DFT results

| crystal | space group | system | functional | remark | result | observed |
|---|---|---|---|---|---|---|
| orthorhombic Ru2PtNi | Cmmm | +1.6% biaxial strain in the (100) plane | GGA-PBEsol | - | electron-phonon coupling constant λ 0.636; mean free path of electrons at 300 K 3.251 nm | - |
| monoclinic Zr2NbC2 | C2/c | on the lattice of Ta2NbC2 | r²SCAN | - | electron-phonon coupling constant λ 0.525; mean free path of electrons at 300 K 4.777 nm | - |
| cubic PtPdAl2 | Fm-3m | - | GGA-PBEsol | doubtful: two programs disagree under PBEsol | electron-phonon coupling constant λ 0.655 | - |
| orthorhombic LaCuGa2Al | Imm2 | - | r²SCAN | - | electron-phonon coupling constant λ 0.295; mean free path of electrons at 300 K 12.40 nm | - |
| Sc2TaC2 | C2/c | - | r²SCAN | - | electron-phonon coupling constant λ 0.210; mean free path of electrons at 300 K 9.369 nm | - |
| trigonal PtNiCuAl3 | P3m1 | +2.4% uniaxial strain along [1-100], other dimensions held | r²SCAN | - | electron-phonon coupling constant λ 0.349; mean free path of electrons at 300 K 15.12 nm | - |
| orthorhombic TaMoPt2 | Pmmm | - | r²SCAN | - | electron-phonon coupling constant λ 0.627; mean free path of electrons at 300 K 5.612 nm | - |
| ZrIn6 | Fm-3m | - | r²SCAN | - | electron-phonon coupling constant λ 1.067; mean free path of electrons at 300 K 3.803 nm | - |
| HfSi | Fm-3m | - | GGA-PBEsol | - | electron-phonon coupling constant λ 0.243; mean free path of electrons at 300 K 10.85 nm | - |
| cubic CaZrZnGa | F-43m | - | GGA-PBEsol | doubtful: two programs disagree under PBEsol | electron-phonon coupling constant λ 0.758 | - |
| cubic VRe | Pm-3m | - | r²SCAN | - | electron-phonon coupling constant λ 0.334; mean free path of electrons at 300 K 12.27 nm | - |
| monoclinic AuSn | P21/m | - | GGA-PBEsol | - | electron-phonon coupling constant λ 0.670; mean free path of electrons at 300 K 7.910 nm | - |
| orthorhombic W2Ti | Cmmm | - | GGA-PBEsol | - | electron-phonon coupling constant λ 0.605; mean free path of electrons at 300 K 5.014 nm | - |
| cubic Mg2ScPd | F-43m | - | r²SCAN | - | electron-phonon coupling constant λ 0.378; mean free path of electrons at 300 K 4.904 nm | - |
| orthorhombic Zr3HfCN3 | Amm2 | on the lattice of Zr3NbCN3 | r²SCAN | - | electron-phonon coupling constant λ 0.545; mean free path of electrons at 300 K 7.240 nm | - |
| cubic ordered W0.625Mo0.375 | Im-3m | - | GGA-PBEsol | - | electron-phonon coupling constant λ 0.327; mean free path of electrons at 300 K 15.00 nm | - |
| Ta2ZrMoP4 | Pmm2 | on the lattice of Ta2NbMoP4 | GGA-PBEsol | doubtful | electron-phonon coupling constant λ 0.098; mean free path of electrons at 300 K 18.94 nm | - |
| face-centered cubic Al | - | +2.25% shear strain between [001] and [110] | r²SCAN | - | electron-phonon coupling constant λ 0.380; mean free path of electrons at 300 K 26.77 nm | unstrained Al (Fm-3m): electron–phonon coupling constant 0.38 (by McMillan's formula, inverted McMillan formula from Tc and the Debye temperature) |
| LaZnSi | Pmmm | - | r²SCAN | - | electron-phonon coupling constant λ 0.819; mean free path of electrons at 300 K 2.771 nm | - |
| monoclinic Ti3NbAl4 | C2 | - | GGA-PBEsol | doubtful | electron-phonon coupling constant λ 0.539; mean free path of electrons at 300 K 1.804 nm | - |
| cubic SrCa3Rh | Pm-3m | - | r²SCAN | - | electron-phonon coupling constant λ 0.190; mean free path of electrons at 300 K 12.31 nm | - |
| WNbCN | Pmma | on the lattice of TaNbCN | GGA-PBEsol | - | electron-phonon coupling constant λ 0.369; mean free path of electrons at 300 K 7.940 nm | - |
| TiNiAl2 | Cmcm | on the lattice of ScNiAl2 | r²SCAN | - | electron-phonon coupling constant λ 0.597; mean free path of electrons at 300 K 3.239 nm | - |
| orthorhombic NbMoSi | Ima2 | - | r²SCAN | - | electron-phonon coupling constant λ 0.684; mean free path of electrons at 300 K 2.808 nm | - |